* As$_{2}$LiO$_{6}$Os [No. 146]: DFT (PBEsol) maximum local spin moment 1.940 μ_B
* CrSb$_{2}$ [No. 34], ε_[100] = +2%, uniaxial: DFT (PBEsol) net magnetization 0.00 Bohr magnetons per atom [lab value: unstrained CrSb2 (I4/mcm): saturation moment per atom = 0.4 μB (saturation moment)]